Computed values

Calculations on tetragonal RuBaO4 (space group #141) with OFR2 yield a mean atomic volume of 18 Å3/atom.
Calculations on MgAuB4 (space group P6/mmm) with DFT (r2SCAN) yield a mean atomic volume of 10 Å3/atom.
With SCAN+rVV10, we obtain for orthorhombic Ta3B4 (space group #71) (under biaxial strain of +1.2% in the (001) plane) a mean atomic volume of 10 Å3/atom. Experimentally, unstrained Ta3B4 (Immm) has a volume of 10.30 Å³/atom (diffraction).
With DFT (r2SCAN), we obtain for TaPt2Pd (space group Pmmn) (+0.8% biaxial strain in the (001) plane) a mean atomic volume of 16 Å3/atom.
Calculations on tetragonal ordered LaIn0.5Ga0.5 (space group #123) with DFT (r2SCAN) yield a mean atomic volume of 29 Å3/atom.
Calculations on orthorhombic MoW3Nb (space group #42) (uniaxially strained by +3% along [010]) with MACE-MPA-0 (machine-learned potential) yield a mean atomic volume of 17 Å3/atom.
Calculations on SrMnIrAs2 (space group F222) (+1.6% uniaxial strain along [001]) with SevenNet-l3i5 (machine-learned potential) yield a mean atomic volume of 20 Å3/atom.
With DFT-LDA, we obtain for monoclinic HSbTe2 (space group #12) a mean atomic volume of 26 Å3/atom.